According to PBEsol+DMFT at 600 K, paramagnetic, monoclinic CrS (double counting: following, kelvin: 600) has a paramagnet's gap by DMFT of 0.0 eV, a paramagnet's largest lasting local moment along one axis by DMFT of 3.9 μB and a largest instantaneous local moment along one axis by DMFT of 3.99 μB.

At the HSE level, ordered LiSr0.5Ca0.5F3 [No. 8] shows a net moment of 0.0 μB/atom.

Experiment gives NiCO3 (R-3c) an ordered moment of 1.9 μB (for Ni, at 4.5 K, by neutron diffraction, on a powder). According to GGA-PBE, gaspéite (NiCO3) has a largest atomic moment of 1.55 μB, a magnetisation of 0.00 T and a lead of parallel spins over the best other order of -31 meV per magnetic atom.

According to HSE, LiPbF3 [No. 161] has a calculated least direct gap of 5.57 eV.

At the an optimally tuned hybrid (PBE-based) level, CaF2·6H2O [No. 5] shows a calculated excess of the least direct gap over the band gap, by the optimally tuned hybrid of 0.25 eV, a tuned share of exact exchange at short range of 43.1 % and a spread of the Wannier function that it's tuned on of 1.22 Å².

At the r²SCAN level, Li8Ta2S9 [No. 2] shows a volume of 22 Å³/atom.

According to GGA-PBE, Ti3Ta2Al12Si3 [I4/mmm] has a shear modulus of 92 GPa and a Young's modulus of 220 GPa.

According to r²SCAN, Cs2Pd3Pb4 [No. 166] has a density of 7.50 g/cm³, an energy above competing phases of 184 meV/atom, a cohesive energy of 2.93 eV/atom and a states at Fermi level of 0.87 per eV per atom.